DFT results

- tetragonal CuPN₂ [I4̄2d, tetragonal], substitutional Se on the N site (Se_N), site fraction 1/20: r²SCAN+rVV10 ΔE_sub 4.3 eV
- rhombohedral In₄GaAsSb₄ [R3m, rhombohedral], (112̄0) slab, 6.7 Å thick layer: PBEsol VBM depth below vacuum 4.7 eV
- beta-NaFeO2-type MgSiN₂, substitutional Sb on the Mg site (Sb_Mg), Sb doping level: 12.5%: r²SCAN-L calculated largest gap near EF 0.972 eV, calculated ε(lowest unoccupied) − ε(highest occupied) 0.648 eV [lab value: undoped MgSiN2 (wurtzite-type superstructure, orthorhombic, Pna21): band gap 5.6 eV (powder, X-ray absorption and emission spectroscopy)]
- rhombohedral RbSbTe₂ [R3m, rhombohedral]: r²SCAN (remark: doubtful: it includes the strain energy of another functional's geometry) heat of formation -0.6 eV/atom
- Ga5Al3Te3Se5 [P3m1], P substituting for Se (site 5 of 5), 1 in 15: HSE06+D3(BJ) calculated largest gap near EF 0.647 eV, calculated ε(lowest unoccupied) − ε(highest occupied) 0.000 eV
- tetragonal TaNbCrFe [P4mm, tetragonal], (110) slab, 8.6 Å thick layer: r²SCAN work function Φ 4.6 eV
- CuI [P-3m1], sheet, 1 layer: r²SCAN+D3(BJ) energy of cleavage 0.3 J m-2
- trigonal NaLiZnO₂ [P3m1, trigonal]: r²SCAN calculated Eg 2.3 eV
- trigonal Al₆P₂As₃Sb [P3m1, trigonal], substitutional S on the As site (S_As) (site 3 of 3), site fraction 1/9: HSE06 (remark: doubtful: it includes the strain energy of another functional's geometry) ΔE_sub 0.7 eV
- cubic CeO₂: LDA calculated smallest direct gap 2.076 eV [lab value: smallest direct gap 3.27 eV (cubic fluorite, powder, UV-vis absorption)]
- Ga2Sn2Bi [I4/mmm], (101) surface, 3.8 Å film: r²SCAN (remark: doubtful) smallest interatomic separation 2.612 angstrom
- cubic NbVW₂ [F4̄3m, cubic], substitutional Pb on the vanadium site (Pb_V), site fraction 1/8: r²SCAN+SOC electronic density of states near the Fermi level (within about 0.4 eV) 0.758 states/eV per atom
- ZnMnSiO5 [P-1], neutral Si vacancy, 32-atom cell: WC (remark: not the ground state) M_tot per cell 8 μ_B, maximum atom-resolved spin moment 2.148 μ_B
- ScZr₈, (101̄0) slab, ~7 Å thick ({11-20} of the parent hexagonal lattice), outermost Zr replaced by Ti: PBEsol work function Φ 3.9 eV
- AgHgSI [Pmma], Te substituting for I (6-fold site), 1 in 8: MS0 M_tot per cell 0.997 μ_B, maximum atom-resolved spin moment 0.265 μ_B
- TiNb4 [C2/m], (100) surface, 20.2 Å film: SG4 surface energy 2.7 J m-2